DFT results

compound; space group; system; method; remark; highest-frequency Γ mode without LO–TO splitting [1/cm]; experimental value
Hf3In3Al2; P-62m; -; HSE06; without LO-TO splitting; 291; -
SrCu2O4; I4_1/a; -; PET-OMat-S (machine-learned potential); without LO-TO splitting; 642; -
NaInO2; R-3m; -; r2SCAN+D4; without LO-TO splitting; 498; -
BaAuZn2Si; I4mm; -; HSE06; without LO-TO splitting; 264; -
Mo2STe3; P-3m1; -3% equibiaxial strain in (0001), other strain components zero; rVV10; without LO-TO splitting; 393; -
CuAg2Pd; I4/mmm; -; r2SCAN; without LO-TO splitting; 199; -
SiSnO4; P2_1/c; -; PBEsol; without LO-TO splitting; 819; -
AgCu; Amm2; -; HSE06; without LO-TO splitting; 230; -
SnSe3; P4/mmm; -; PBEsol; without LO-TO splitting; 175; -
VN; I4_1md; -; PBEsol; without LO-TO splitting; 687; -
Ba2SrSeO6; Fm-3m; -; PET-OMAD-S (machine-learned potential); without LO-TO splitting; 712; -
CuC2N3; Cmcm; -; MACE-MPA-0+D3(BJ) (machine-learned potential); "doubtful: it relaxed to a cell whose proportions differ from the given one's by over 8%; without LO-TO splitting"; 2365; highest zone-centre phonon = 2294 cm⁻¹ (powder, Raman and infrared spectroscopy)